Calculated properties

- trigonal MoSiC₂ [No. 156], (10-10) biaxial strain, ε = +3%: GGA-PBEsol (remark: without LO-TO splitting) highest optical phonon frequency at Γ 759 cm^-1
- monoclinic AuAg₇InSn [No. 6]: SevenNet-0 (machine-learned potential) (remark: without LO-TO splitting) highest optical phonon frequency at Γ 160 cm^-1
- tetragonal Mo₅Si₃, (001) biaxial strain, ε = -0.5%: GGA-PBE out-of-plane strain normal to (001) 0.365 %
- monoclinic SiO₂ [No. 9], -3.6% [010] uniaxial strain: r²SCAN atomic volume 14.4 A^3/atom; vs experiment: unstrained SiO2 (Cc): volume 14.74 Å³/atom (diffraction)
- rhombohedral Zn₅S₃SeTe [No. 160]: Stillinger-Weber (force field) Voigt–Reuss–Hill shear modulus 36.27 GPa, VRH Young's modulus 96.93 GPa, elastic stiffness coefficient c11 167.5 GPa, elastic stiffness coefficient c12 84.30 GPa, elastic stiffness coefficient c13 65.17 GPa, elastic stiffness coefficient c33 134.0 GPa
- tetragonal SrTiO₃ [No. 99], 15 GPa: GGA-PBEsol (remark: without LO-TO splitting) highest optical phonon frequency at Γ 622 cm^-1; vs experiment: SrTiO3 (cubic perovskite, Pm-3m) at ambient pressure: highest zone-centre phonon 544 cm⁻¹ (single crystal, 300 K, infrared ellipsometry)
- monoclinic In₆AlPAs₆ [No. 8]: SevenNet-0+D3(BJ) (machine-learned potential) formation energy from the elements -0.21 eV atom⁻¹
- open-framework Si (Si24): LDA K0 84 GPa; vs experiment: bulk modulus 91 GPa (powder, synchrotron X-ray diffraction in a diamond anvil cell)